DFT results

r²SCAN+rVV10 run on C7H8ClNO6 in P-1, triclinic finished: magnitude of CQ(Cl) = 0.665 MHz, Cl NQR frequency ν_NQR (highest line) = 0.372 MHz
r²SCAN+rVV10 run on C3H3Br2Cu2N3 in P6_3mc, hexagonal finished: formation energy = -0.10 eV atom⁻¹
r²SCAN+rVV10 run on C9H14O3 in P-1 finished: mean Bader charge on carbon atoms = 0.20 e, mean Bader charge on hydrogen atoms = 0.13 e, mean Bader charge on oxygen atoms = -1.21 e
r²SCAN+rVV10 shifted to the HSE06 gap run on Rb3Au3Bi2 in R-3m, rhombohedral finished: theoretical energy difference ΔE (absorption onset minus band gap) = 0.33 eV, energy at which direct absorption first reaches 10 per micrometre = 1.93 eV, α_direct at λ = 589 nm = 31 per μm, theoretical maximum power conversion efficiency of a 0.5 μm thick solar cell from direct absorption = 22.3 %
r²SCAN+rVV10 run on Cs2GdYTe4 in P-3m1, trigonal finished: Cs 5p PDOS per atom integrated over occupied states = 6.0, Cs 5p-band center vs. VBM (occupied states) = -8.62 eV, Gd 5d PDOS per atom integrated over occupied states = 1.8, Gd 4f PDOS per atom integrated over occupied states = 7.1, Gd 4f-band center vs. VBM (occupied states) = -5.02 eV, Y 4d PDOS per atom integrated over occupied states = 1.8
r²SCAN+rVV10 run on Ba2TiSe4 in Pnma, orthorhombic finished: electron DOS mass mde = 1.2 mₑ, Nc at 300 K = 3.5e+19 cm⁻³, energy difference between the first and second conduction bands = 0.06 eV, effective hole mass = 0.88 mₑ, density of states effective mass of holes = 1.1 mₑ, effective valence band density of states (300 K) = 3e+19 cm⁻³
r²SCAN run on Ca2HfPt7P3 in I-4m2, tetragonal (remark: metallic, and in good metals electrons carry most of the heat) finished: Pugh's ratio B/G = 2.90, longitudinal acoustic velocity = 4.33 km s⁻¹, vt = 2.11 km s⁻¹, mean sound velocity vm = 2.37 km s⁻¹, Debye temperature (ΘD) = 273 K, minimum lattice thermal conductivity = 0.71 W/m-K
r²SCAN run on Li3Mg13 in Amm2, orthorhombic finished: Re(ε) at 633 nm = -30, imaginary relative permittivity (2nk) at 633 nm = 13
r²SCAN run on AuCu3-type PuPd3 finished: volume per atom = 17.7 Å^3/atom; vs experiment: volume = 17.29 Å³/atom (diffraction)
r²SCAN run on RuPdP in F-43m, cubic finished: distance between the nearest palladium and phosphorus atoms = 2.41 Å, distance between the nearest ruthenium and phosphorus atoms = 2.41 Å
r²SCAN+rVV10 run on PtRh3Se8 in C2/m, monoclinic finished: theoretical E_gap with SO coupling = 0.00 eV
r²SCAN run on KH2PO2 in C2/c finished: volume per atom = 14.1 Å^3/atom; vs experiment: volume = 14.32 Å³/atom (296 K, diffraction)